Computed values

Mo1 O5 Zr1 (No. 15) by r2SCAN → density 3.84 g/cm³, energy above competing phases 88 meV/atom, cohesive energy 6.35 eV/atom
gold monoselenide (No. 131), nonmagnetic calculation by r2SCAN+rVV10 → formation energy 0.08 eV/atom; vs expt.: AuSe (C2/m): formation enthalpy -0.0412 eV/atom (powder, 298.15 K, Knudsen effusion vapour pressure)
Al3 Cu3 Ni2 S8 (No. 1) by r2SCAN → volume 18.1 Å³/atom
Cr1 O3 Pt1 Zn1 (No. 156) by r2SCAN+U (remark: the magnetic order is undecided) → net magnetic moment 0.00 μB/atom
Mn1 O5 V4 (No. 36) by r2SCAN+U → net magnetic moment 0.00 μB/atom
L12 NiPt3 (No. 221) by r2SCAN → net magnetic moment 0.00 μB/atom
Er1 H1 O1 Se1 (No. 129) by r2SCAN+rVV10 (remark: 4f moments left out) → net magnetic moment 0.00 μB/atom
Ag1 Lu1 Sr1 Te3 (No. 11) by r2SCAN+rVV10 → volume 30.5 Å³/atom
As1 Ca1 K8 O24 Re1 Sr1 W4 (No. 1) by HSE06 → volume 19.4 Å³/atom
C1 Ca2 Cl2 N2 (No. 12) by r2SCAN → shear modulus 25 GPa, Young's modulus 64 GPa
Ga1 Sn1 Ti1 (No. 65) by r2SCAN → density 7.04 g/cm³, energy above competing phases 116 meV/atom, cohesive energy 3.86 eV/atom, states at Fermi level 0.32 per eV per atom
AgNbN2 (R-3m) by HSE06 → calculated band gap 1.63 eV
As2 S3 Si3 (No. 36) by r2SCAN+rVV10 → calculated band gap 2.01 eV
Lu2BeO4 (I4/mmm) by r2SCAN → net magnetic moment 0.00 μB/atom
Ir2 Te6 W1 (No. 11) by r2SCAN+rVV10 → density 9.78 g/cm³, energy above competing phases 93 meV/atom, cohesive energy 4.46 eV/atom, states at Fermi level 0.48 per eV per atom
S4 Zn2 Zr1 (No. 8) by r2SCAN+rVV10 → volume 20.6 Å³/atom